Calculated properties

| crystal | symmetry | system | theory | remark | result | experiment |
|---|---|---|---|---|---|---|
| RbScO2 | P4/nmm, tetragonal | - | r2SCAN | - | atomic volume 17.6 Å3/atom | RbScO2 (P63/mmc): volume = 14.63 Å³/atom (diffraction) |
| TiMoSSe3 | P3m1, trigonal | +0.8% isotropic strain within the (0001) plane | r2SCAN+D3(BJ) | - | minimum optical phonon frequency ω_min at the Γ point (imaginary modes negative) 25.54 cm^-1 | - |
| VRuSi | I4mm | - | PET-OMat-S (machine-learned potential) | - | formation energy per atom -0.47 eV atom⁻¹ | - |
| 4H-SiC | P63mc, hexagonal | uniaxial strain ε = +0.8% along [11-20] | ωB97X | - | calculated direct band gap 9.559 eV | unstrained SiC (3C, F-43m): smallest direct gap = 6.0 eV (298 K) |
| HfZr2GeO8 | Cmm2, orthorhombic | same cell size and shape as HfTi2GeO8 | PBEsol | without LO-TO splitting | top zone-centre optical mode 909 cm^-1 | - |
| NiInSn | I4/mmm, tetragonal | - | r2SCAN | - | formation energy per atom -0.11 eV atom⁻¹ | - |
| SrRuTeO6 | P312 | - | BEEF-vdW | - | polycrystalline shear modulus in the Voigt-Reuss-Hill approximation 42.41 GPa; E_VRH 110.1 GPa; elastic stiffness coefficient c11 202.4 GPa; elastic stiffness coefficient c12 100.4 GPa; elastic stiffness coefficient c13 46.97 GPa; elastic stiffness coefficient c33 100.2 GPa | - |
| LaTeF | R-3m, rhombohedral | - | PBEsol | without LO-TO splitting | top zone-centre optical mode 351 cm^-1 | - |
| ZrTa2W3 | P2/m, monoclinic | same cell size and shape as TiTa2W3 | PBEsol | - | density of electronic states g(E) within roughly 0.2 eV on either side of the Fermi level 0.935 states/eV per atom; Drude plasma energy ħω_p averaged over directions 6.867 eV; orientation-averaged ρλ product 6.414 10⁻¹⁶ Ω m² | - |
| Ti2Mn2AlGa3 | I4mm | - | MACE-MPA-0 (machine-learned potential) | - | polycrystalline shear modulus in the Voigt-Reuss-Hill approximation 61.42 GPa; E_VRH 156.8 GPa; highest Γ-point phonon frequency of the simulation cell 279.3 cm^-1; E_mix (ref. TiMnAl2 and TiMnGa2, both P4/mmm) -1.174 meV per atom; ν_H 0.277; polycrystalline P-wave velocity 5.659 km/s | - |
| BaNb2O6 | C2/m, monoclinic | - | PBEsol | - | polycrystalline shear modulus in the Voigt-Reuss-Hill approximation 40.49 GPa; E_VRH 105.3 GPa; ν_H 0.301; polycrystalline P-wave velocity 5.329 km/s; transverse acoustic velocity v_T in polycrystalline form 2.845 km/s | - |
| PtNiCuAl3 | P4mm, tetragonal | - | r2SCAN | - | a-axis lattice constant 2.979 Å; lattice constant c 8.816 Å; calculated density 8.454 g/cc; average nearest-neighbour interatomic distance 2.545 Å | - |
| LiSrP | Cmcm, orthorhombic | - | optB88-vdW | - | atomic volume 22.2 Å3/atom | - |
| AgCu6In | P-6m2, hexagonal | - | r2SCAN-L | - | atomic volume 13.8 Å3/atom | - |
| luzonite-type In0.25Ga0.75N | - | uniaxial ε_[110] = +2%, ε_⊥ = 0 | CAM-B3LYP | - | calculated direct band gap 4.856 eV | In0.25Ga0.75N (alloy, wurtzite, P63mc): band gap = 2.71 eV (film, spectroscopic ellipsometry) |
| K2ThSnSe3S | Pm, monoclinic | - | r2SCAN | - | atomic volume 30.5 Å3/atom | - |
| BAl3P3Sb | P3m1, trigonal | - | HSE06 | without LO-TO splitting | top zone-centre optical mode 689 cm^-1 | - |
| Ni2AuAg | Fm-3m, cubic | - | BEEF-vdW | - | atomic volume 14.7 Å3/atom | - |
| Mg2ZrAu4Ge | P4/mmm | - | LDA | - | formation energy per atom -0.44 eV atom⁻¹ | - |
| ordered Mg0.5Zn0.5Se | R3m, rhombohedral | - | SOGGA11-X | - | calculated direct band gap 4.572 eV | - |
| NiYScSiO6 | R3 | - | PBEsol+U | - | net magnetization 0.20 μ_B/atom | - |
| LaCu2P2 | P-3m1, trigonal | - | r2SCAN | - | a-axis lattice constant 3.976 Å; lattice constant c 6.727 Å; calculated density 5.913 g/cc; average nearest-neighbour interatomic distance 2.469 Å | - |
| Hf2Ge | I4/mcm, tetragonal | uniaxial strain ε = +1% along [110] | OFR2 | - | density of electronic states g(E) within roughly 0.2 eV on either side of the Fermi level 0.354 states/eV per atom; energy difference ΔE with respect to the unstrained lattice 1.265 meV per atom; longitudinal stress in uniaxial tension (+) or compression (−) 2.151 GPa | - |
| Cr2InGaO6 | Pm, monoclinic | - | rev-vdW-DF2+U | - | net magnetization 0.60 μ_B/atom | - |
| BeAg2I3Br | Cm, monoclinic | - | r2SCAN | - | conduction-band effective mass 0.28 m0 | - |
| Ti2InN | R-3m, rhombohedral | same cell size and shape as Hf2InN | HSE06 | - | minimum optical phonon frequency ω_min at the Γ point (imaginary modes negative) 67.21 cm^-1 | - |
| Ti4VMo3C4 | R3m | - | vdW-DF-cx | - | density of electronic states g(E) within roughly 0.4 eV on either side of the Fermi level 0.836 states/eV per atom | - |
| Nb2RuCu | Cmmm, orthorhombic | - | SevenNet-0 (machine-learned potential) | - | bulk modulus B_0 159 GPa | - |
| InAlBSb3 | Pmn21, orthorhombic | - | B1WC | - | calculated bandgap 0.96 eV | - |
| Sr2CoAuO | P4/mmm, tetragonal | - | r2SCAN | without LO-TO splitting | top zone-centre optical mode 650 cm^-1 | - |
| BaSrCa2Si2 | Pmn21, orthorhombic | - | PBEsol | without LO-TO splitting | top zone-centre optical mode 234 cm^-1 | - |
| SrCaAu2Ga2 | P-3m1, trigonal | uniaxial strain ε = -1.5% along [1-100] | AM05 | - | density of electronic states g(E) within roughly 0.2 eV on either side of the Fermi level 0.571 states/eV per atom | - |